formula & symmetry & system & method & remark & result & measured \\
\hline
tetragonal LaC2 & I4/mmm & - & PBE & - & formation enthalpy -0.2 eV per atom & formation enthalpy = -17 kcal/mol (298 K) \\
silver monoiodide (AgI) & P4$_2$/ncm, tetragonal & - & r2SCAN+D4 & - & volume 34 Å³/atom & AgI (P6mm): volume = 34.45 Å³/atom (diffraction) \\
Cu1 La1 S3 Sn1 & P2$_1$/m, monoclinic & - & r2SCAN & - & density 5.12 g/cm³; energy relative to competing phases 53 meV atom⁻¹; cohesive energy of the solid 4.58 eV per atom & - \\
antimony telluride iodide (SbTeI) & P3m1, trigonal & - & r2SCAN & - & formation enthalpy -0.3 eV per atom & SbTeI (C2/m): formation enthalpy = -55.9 kJ/mol (at 298 K, by electromotive force measurements) \\
Cs1 Hf1 O3 Tl1 & Cmcm, orthorhombic & gap: HSE06, wavelength: 589, thickness: 500 & r2SCAN with independent particles and HSE06's gap, where absorption reaches 1 per μm & by direct transitions alone, 0.52 eV above the indirect gap & photon energy at which the absorption coefficient reaches 1 μm⁻¹ 4.57 eV & - \\
Ca1 O3 Tc1 & Pnma, orthorhombic & - & r2SCAN+rVV10 & - & density 5.37 g/cm³; cohesive energy of the solid 5.97 eV per atom & - \\
Bi1 Eu1 Hg2 & Fm$\bar{3}$m, cubic & - & HSE06 & - & computed bandgap 0.0 eV & - \\
Mg5PdO4 & R-3m & - & PBE & - & shear modulus of elasticity 78 GPa; Young's modulus of elasticity 195 GPa & - \\
MgTiOsSn & F-43m & - & r2SCAN & - & volume 17 Å³/atom & - \\
Ba1 Pd1 S3 & P6$_3$/mmc, hexagonal & - & optB86b-vdW & - & formation enthalpy -1.0 eV per atom & - \\
Mn2NbAl & Fm-3m & - & r2SCAN & - & largest atom-resolved magnetic moment 3.30 μB; saturation magnetisation μ_0M_s 1.01 T; magnitude of the spin polarisation P at the Fermi energy 2 %; E(lowest non-FM order) − E(FM) 120 meV per magnetic atom & - \\
Cs1 Sc1 Te5 Zn3 & R3m, rhombohedral & - & r2SCAN & - & total magnetic moment per atom 0.0 μB/atom & - \\
HgPtO2 & C2/m & - & r2SCAN+rVV10 & - & computed bandgap 1.0 eV & - \\
Gd2Re2I & P63/mmc & - & r2SCAN+rVV10 & the magnetic order is undecided & largest atom-resolved magnetic moment 7.10 μB; saturation magnetisation μ_0M_s 1.29 T; magnitude of the spin polarisation P at the Fermi energy 29 %; E(lowest non-FM order) − E(FM) 1 meV per magnetic atom & - \\
Li2TeF6 & P31m & - & r2SCAN & - & formation enthalpy -2.6 eV per atom & - \\
Ga1 Ni4 Zn3 & P4/mmm, tetragonal & - & r2SCAN & - & total magnetic moment per atom 0.0 μB/atom & - \\